{"compound": "gold silver antimonide (AuAg2Sb)", "space_group": "P-3m1", "method": "DFT (PBEsol)", "electrical resistivity at 300 K [μΩ-cm]": 14}
{"compound": "ordered InP0.5As0.5", "space_group": "R-3m", "method": "DFT (r2SCAN)", "K0 [GPa]": 78}
{"compound": "ordered Sn0.125Si0.875", "space_group": "P-43m", "method": "PET-OMAD-S (machine-learned potential)", "E_f [eV atom⁻¹]": 0.1}
{"compound": "intermetallic NbMo5Pt2", "space_group": "P-4m2", "method": "DFT (r2SCAN)", "DOS near EF (about ±0.2 eV) [states/eV per atom]": 1.051}
{"compound": "B2 IrAl", "space_group": "Pm-3m", "method": "DFT (PBEsol)", "K0 [GPa]": 250}
{"compound": "half-Heusler TaCoSn", "space_group": "F-43m", "method": "DFT (LDA)", "hole conductivity effective mass (directional harmonic mean) [m_e]": 1.190}
{"compound": "C54 TiSi2", "system": "+1.5% uniaxial strain along [010]", "method": "DFT (PBE)", "DOS near EF (about ±0.2 eV) [states/eV per atom]": 0.378, "energy relative to the unstrained structure [meV per atom]": 2.773, "uniaxial tensile stress (negative in compression) [GPa]": 4.306}
{"compound": "WC-type MoC", "system": "at 5 GPa", "method": "DFT (PBEsol)", "DOS near EF (about ±0.2 eV) [states/eV per atom]": 0.205, "mean Fermi velocity ⟨vF⟩ [10⁵ m/s]": 5.818, "shear modulus (VRH average) [GPa]": 265.4, "polycrystalline Young's modulus (Hill) [GPa]": 650.1, "single-crystal elastic constant C11 [GPa]": 681.8, "single-crystal elastic constant C12 [GPa]": 243.6}
{"compound": "silver antimonide (AgSb)", "space_group": "P-6m2", "method": "PET-MAD-S 1.6 (machine-learned potential)", "volume per atom [A^3/atom]": 23}
{"compound": "magnesium beryllium nitride (MgBe2N2)", "space_group": "P-3m1", "system": "-0.5% uniaxial strain along [0001]", "method": "DFT (PBEsol)", "mean ε_trans [%]": 0.069}
{"compound": "hcp Zn", "space_group": "P6_3/mmc", "method": "DFT (PBE)", "volume per atom [A^3/atom]": 15, "experiment": "volume = 15.21 Å³/atom (diffraction)"}
{"compound": "β-Sn", "system": "+2% biaxial strain in the (001) plane, other dimensions held", "method": "DFT (r2SCAN)", "remark": "doubtful", "energy relative to the unstrained structure [meV per atom]": 8.818}